Computed values

compound  space group  measured  method  computed band gap [eV]
SrPbO3  Imma  SrPbO3 (Pnma): band gap = 1.76 eV (optical)  HSE06@PBE  1.01
MgZrO3  R3c  -  HSE06@PBE  6.76